First-principles data

Compound  Symmetry  Case  Theory  Remark  Result  expt.
LaLuO₃  P3m1, #156  -  PBE  -  mean atomic volume 14.9 Å³ per atom  -
W2S3Se  Pm  -  rev-vdW-DF2  doubtful: it includes the strain energy of another functional's geometry  enthalpy of formation -0.92 eV/atom  -
K₂RhF₆ (10-10)  P-3m1, #164  14.8 Å film  PBEsol  -  mean NN distance 2.107 angstrom; film thickness measured between the outermost atomic centers 13.06 angstrom; minimum interatomic distance 1.899 angstrom  -
InGa3TeSe3  P3m1  Sb substituting for Se (site 2 of 3), 1 in 12  PBE+D3(BJ)  -  lattice parameter along the a axis 3.916 angstrom; cell parameter along the c axis 16.53 angstrom; mean distance between the dopant and its 3 nearest neighbours 2.820 angstrom; atomic volume change ΔΩ/Ω0 0.687 %  -
B2 NiAl (1 1 0)  Pm-3m, #221  4.0 Å film  r2SCAN  -  work function φ 4.85 eV  work function 4.81 eV (CsCl structure (B2), (110) face, photoemission low-energy cutoff)
SnHfO3  R-3  sheet, 2 layers  LDA  -  E_vac − E_VBM 5.20 eV  -
In2Ga3AlN6  P3m1  neutral Al-on-In antisite (site 2 of 2), 36-atom cell, from the pure elements  r2SCAN  -  defect formation enthalpy ΔHf -3.57 eV  -
SnO₂ (0001)  P3₂21, #154  6.3 Å film  PBE  -  E_vac − E_VBM 7.73 eV  SnO2 (P42/mnm): ionisation energy 7.9 eV